| crystal | space group | system | theory | remark | result | observed |
|---|---|---|---|---|---|---|
| Mg$_2$Cu$_7$Ag$_3$ | No. 166 | - | r²SCAN | - | energy of formation 0.03 eV/atom | - |
| Ta$_{13}$W$_6$Tl | No. 129 | - | PBEsol | - | density 17.46 g/cm³; energy above competing phases 49 meV/atom; states at Fermi level 0.90 per eV per atom | - |
| YNi4B | P6/mmm | - | r²SCAN | - | theoretical band gap 0.00 eV | band gap 0 eV (a metal, no gap) |
| GaAl$_2$As$_3$ | No. 156 | - | r2SCAN+rVV10 | - | volume 22.6 Å³/atom | - |
| CrTaO$_4$ | No. 109 | elements: metals | r2SCAN+U | - | energy of the cheapest swap of two unlike atoms 0.20 eV | - |
| Li2MgCl4 | Imma | (103) surface | r2SCAN+rVV10 | perhaps lowered by a distortion | surface energy 0.39 J/m2 | - |
| As$_4$SeS$_2$ | No. 62 | - | r2SCAN+rVV10 | - | volume 26.9 Å³/atom | - |
| Cd$_7$S$_6$Cl$_2$ | No. 115 | - | r2SCAN+rVV10 | - | theoretical band gap 1.74 eV | - |
| Li$_{17}$Al$_{17}$As$_4$Se$_8$S$_{20}$ | No. 111 | neutral aluminum vacancy (V$_{\mathrm{Al}}$) | r²SCAN | - | change of the net moment by a vacancy 3 μB | - |
| Th$_5$N$_6$ | No. 63 | - | r²SCAN | - | volume 17.2 Å³/atom | - |
| TaS$_2$ | No. 40 | - | r2SCAN+rVV10 | - | net moment 0.03 μB/atom | - |
| Gd$_2$IrTe | No. 11 | - | r2SCAN+rVV10 | - | bulk modulus 78 GPa | - |
| Ba$_2$Ca$_{13}$Ti$_{15}$Tc$_2$O$_{48}$ | No. 1 | - | r²SCAN | - | density 4.49 g/cm³; energy above competing phases 57 meV/atom; cohesive energy 6.40 eV/atom | - |
| Rh$_4$Be$_3$ | No. 139 | (103) surface plane | RPBE | - | adsorption energy of N by RPBE -0.41 eV; adsorption energy of O by RPBE -0.95 eV; adsorption energy of N less that of O by RPBE 0.54 eV | - |
| Pt2AgAu3 | Amm2 | (100) surface, slab: large | BEEF-vdW, on RPBE's structures | - | adsorption energy of OH by BEEF-vdW 0.71 eV; adsorption energy of OOH by BEEF-vdW 3.66 eV; adsorption energy of OH less that of OOH by BEEF-vdW -2.95 eV | - |
| Sb$_2$S$_3$ | No. 166 | - | r2SCAN+D4 | - | volume 24.5 Å³/atom | Sb2S3 (Pnma): volume 24.16 Å³/atom (diffraction) |
| Pt$_8$Be | No. 139 | - | r²SCAN | - | density 19.75 g/cm³; cohesive energy 5.61 eV/atom; states at Fermi level 0.796 per eV per atom | - |
| AlIrCl$_6$ | No. 5 | - | the study of doping limits (r2SCAN+rVV10, against HSE06's band edges) | - | p-type doping limit above the valence-band top -1.48 eV; n-type doping limit below the conduction-band bottom 0.75 eV | - |
| HfFeCo | No. 74 | (010) surface plane | r²SCAN | - | surface energy 2.57 J/m2 | - |
| RbNbS2 | P63/mmc | - | r²SCAN | - | net moment 0.00 μB/atom | - |
| Tl$_2$W$_2$O$_7$ | No. 14 | - | r2SCAN+U+rVV10 | - | net moment 0.00 μB/atom | - |
| Co$_2$HfAl | No. 225 | - | r²SCAN | - | largest atomic moment 1.18 μB; magnetisation 0.00 T; size of the spin polarisation at Fermi level 0.00 %; lead of parallel spins over the best other order -37 meV per magnetic atom | saturation moment per atom 0.203 μB (at 4.2 or 5 K) |
| Hf$_7$TaC$_8$ | No. 225 | (100) surface plane | r²SCAN | - | surface energy 1.82 J/m2 | - |
| Sr$_4$CaO$_5$ | No. 194 | - | HSE06 | - | theoretical least direct gap 4.78 eV | - |